Simulation summary

Within r²SCAN+rVV10, MgGe4Te2 in R-3m is found to have a bulk modulus B of 55 GPa. Within r2SCAN, Ta2WC3 in Immm is found to have a magnetic moment of 0.0 Bohr magnetons per atom. Within r2SCAN, the (30-31) face of BaPt5 in P6/mmm is found to have a γ_surf of 1.4 J m⁻². The (320) face of CdZn2Sn3N6 in Pna2_1 was studied in r²SCAN+rVV10, where its γ_surf equals 1.7 J m⁻². Within r2SCAN, CuMoN2 in P-6m2 is found to have a density of 6.94 g/cc, a decomposition energy ΔEd (compound minus competing phases) of 158 meV per atom, an atomisation energy per atom of 4.95 eV/atom and a total DOS at the Fermi energy of 0.62 per eV per atom. Within r²SCAN+D4, diaspore (AlO(OH)) is found to have a calculated bandgap of 6.7 eV. RbLi2Sc3O6 in P-3m1 (gap: HSE06) was studied in the Bethe-Salpeter equation (on r²SCAN's bands), where its Bethe-Salpeter binding energy Eb of the first singlet exciton equals 0.780 eV, its splitting between the lowest singlet and the lowest bright exciton equals 0.000 meV, its splitting between the lowest singlet and the first non-dark singlet equals 0.000 meV, its total oscillator strength of the lowest bright exciton equals 1.16 per nm³, its oscillator strength of the first bright exciton along its strongest polarization direction equals 1.7 per nm³ and its exciton singlet–triplet splitting equals 147.8 meV. Nd2Hf2O7 in Fd-3m was studied in DD-r²SCANH (remark: 4f levels left out), where its DD-r²SCANH Eg(min. direct) − Eg(fundamental) equals 0.00 eV. ScGaO3 in P6_3/mmc was studied in HSE06, where its calculated bandgap equals 4.7 eV. CaYAlO4 in Pnma (site: Ca) was studied in PBEsol ΔSCF, scaled to measurement, where its estimated E_abs (Ce³⁺, lowest 4f→5d) equals 2.65 eV. Hf2Nb5C5 in P-1 was studied in r2SCAN, where its formation enthalpy equals -0.7 eV/atom. Within r2SCAN, Li6CuAl2 in R-3m is found to have a formation enthalpy of -0.1 eV/atom. PdSeS in P2_1 was studied in HSE06, where its calculated bandgap equals 1.4 eV. As measured, PdSeS (alloy, Pbca) has a band gap of 0.65 eV. Hf3Ni3As4 in I-43d was studied in r²SCAN+rVV10, where its formation enthalpy equals -0.9 eV/atom. Within r²SCAN+rVV10, the (110) face of Na2SbOF5 in Pmn2_1 is found to have a γ_surf of 0.4 J m⁻². Bi2O3 in R3 was studied in r2SCAN, where its density equals 9.15 g/cc, its decomposition energy ΔEd (compound minus competing phases) equals 18 meV per atom and its atomisation energy per atom equals 3.88 eV/atom. In experiments on Bi2O3 (monoclinic, P21/c), the cohesive energy is 3.573 eV per atom (0 K). In experiments on Bi2O3 (α (bismite), P21/c), the density is 9.371 g/cm³ (298 K, X-ray density). LuTh2GeSi4 in Amm2 was studied in HSE06, where its volume per atom equals 21 Å^3/atom. FeOF in Pnma was studied in r²SCAN+U, where its density equals 4.18 g/cc and its decomposition energy ΔEd (compound minus competing phases) equals 19 meV per atom. As measured, FeOF (rutile, P42/mnm) has a density of 4.56 g/cm³ (X-ray density, X-ray cell). half-Heusler TiCoSb was studied in r2SCAN, where its volume per atom equals 17 Å^3/atom. Within r2SCAN, Tl4Hf3O12 in P-1 is found to have a formation enthalpy of -2.1 eV/atom. Within DD-r²SCANH with spin-orbit coupling, AgCu2TaSe4 in P-42m is found to have a DD-r²SCANH Eg(min. direct) − Eg(fundamental) of 0.27 eV. YAl3C3 in R3m was studied in r2SCAN, where its volume per atom equals 13 Å^3/atom. Within r²SCAN+U, KAg23Ni7AuF48 in P-1 is found to have a volume per atom of 14 Å^3/atom. Within r2SCAN, the (0001) face of Ce3Co11B4 in P6/mmm is found to have a r2SCAN E_ads(NH3, molecular) of -0.78 eV. The (110) face of α-ThSi2-type LaSi2 was studied in r2SCAN, where its work function equals 3.5 eV. Pr4Th6H6Se15 in P6_3/m was studied in r2SCAN, where its density equals 7.58 g/cc and its decomposition energy ΔEd (compound minus competing phases) equals -17 meV per atom. Within r²SCAN+rVV10, BaLaNiPd in Pmmn is found to have a formation enthalpy of -0.4 eV/atom. Within r2SCAN, Mn2Cu in C2/m is found to have a shear modulus μ of 46 GPa and an E of 118 GPa. The (20-23) face of BeMo2N4 in P6_3/mmc was studied in r2SCAN, where its γ_surf equals 0.3 J m⁻². Within r2SCAN, the (302) face of Cs6CaGe8 in Pa-3 is found to have a γ_surf of 0.3 J m⁻². Within r2SCAN, W24Mo3TcGeAs in P4mm is found to have a weighted surface energy of the Wulff shape of 1.26 J m⁻², a relative area of the most exposed facet family in the Wulff construction of 74 %, a flatness of the equilibrium crystal shape of 5.52, an elongation ratio of the Wulff shape of 1, an ECS sphericity of 0.58 and an E_f of a 5 nm nanoparticle of 0.251 eV/atom. Within HSE06+D3, Ga3AsP2 in Cmc21 is found to have a volume per atom of 20 Å^3/atom.